Calculations on TaZrSi2 (tantalum zirconium silicide) (Pmc21, orthorhombic) with PBE yield a theoretical band gap of 0.0 eV.

Experimentally, BaS (Fm-3m) has a volume of 32.58 Å³/atom (diffraction). Calculations on barium sulfide (P63/mmc, hexagonal) with PBEsol yield a volume of 32 Å³/atom.

As measured, unstrained FeP (Pnma) has an ordered moment of 0.37 μB (for Fe, 4.2 K, Fe II site). With PBEsol, we obtain for MnP-type FeP (Pnma) (-2% biaxial strain in the (010) plane) a largest spin moment on one atom of 0.624 μB.

With optB86b-vdW, we obtain for AgBSi (P63/mmc, hexagonal) (under an applied pressure of 2.5 GPa) a density of states within about 0.2 eV of the Fermi level of 0.150 states/eV per atom.

With PET-MAD-S 1.6 (machine-learned potential), we obtain for ordered Hf0.5Ti0.5Ge0.5Si0.5O4 (I-4m2, tetragonal) a volume of 11 Å³/atom.

Calculations on the Fe-Co-Pd compound Fe2CoPd (P4/mmm, tetragonal) with EAM (force field) yield a bulk modulus of 156 GPa.

With PBE, we obtain for TiHfCN (P4/mmm) a lattice constant a of 3.137 Å, a lattice constant c of 4.493 Å, a density of 9.476 g/cm³, a mean distance to the nearest neighbour of 2.219 Å, a shortest distance from Ti to its first shell of neighbours of 2.219 Å and a longest distance from Ti to its first shell of neighbours of 2.246 Å.

With rSCAN, we obtain for a sheet of CrFeBr6 (-0.8% biaxial strain in its plane) (remark: not the ground state) an ionization energy of 7.0 eV.